Q: What does DFT (LDA) give for PtCa2H4 (I4/mmm)?
A: The cell volume per atom is 11.3 Å^3/atom.

Q: What does DFT-PBEsol give for orthorhombic-II hafnium oxide (uniaxial [010] strain of -2%)?
A: The calculated lowest direct bandgap is 3.049 eV.
Experimentally, unstrained HfO2 (monoclinic, P21/c) has a smallest direct gap of 5.61 eV (powder, 300 K, diffuse reflectance).